Calculated properties

crystal & space group & system & experiment & method & cell volume per atom [Å^3/atom] \\
\hline
VNa$_{2}$NO$_{6}$ & R32, no. 155 & - & - & PET-MAD-S 1.6 (machine-learned potential) & 13 \\
ilmenite sodium niobium oxide & - & - & volume = 12.83 Å³/atom (diffraction) & PBE & 13 \\
calcite-type AlBO3 & R-3c & -3% biaxial strain in the (0001) plane & unstrained AlBO3 (R-3c): volume = 7.91 Å³/atom (diffraction) & vdW-DF-C09 & 8 \\
Pb2HfTiO6 & P4/mmm & at 15 GPa & - & MACE-MPA-0 (machine-learned potential) & 13 \\
antifluorite disodium sulfide & - & - & volume = 23.39 Å³/atom (diffraction) & PBE & 24 \\
α-Zr & P63/mmc & - & volume = 23.28 Å³/atom (diffraction) & r2SCAN & 24 \\
V$_{2}$YLaO$_{6}$ & P$\bar{3}$m1, no. 164 & spin-paired calculation & - & PBEsol & 13 \\
InCdTeSe & P4/mmm, no. 123 & +3% strain applied along the [110] axis & - & PBEsol & 26 \\
TiHf$_{5}$N$_{6}$ & P4/mmm, no. 123 & - & - & PBEsol & 11 \\
Sn3Si5 & P-43m & -1.2% uniaxial strain along [111] & - & GFN1-xTB (tight binding) & 25 \\
GeSSe & P3m1, no. 156 & - & - & r²SCAN+rVV10 & 21 \\
palladium diselenide (PdSe$_{2}$) & Pa$\bar{3}$, no. 205 & under biaxial strain of +3% in the (010) plane & unstrained PdSe2 (Pbca): volume = 21.20 Å³/atom (diffraction) & r²SCAN+rVV10 & 20 \\
CuPbOF & P4/nmm, no. 129 & - & - & PBE & 15 \\
TaNb2Ru9 & P4/mmm & - & - & PBE & 15 \\
MgLa2S4 & Fd-3m & - & - & LDA & 27 \\
TaLaPb$_{2}$O$_{6}$ & P4/mmm, no. 123 & - & - & r2SCAN & 16 \\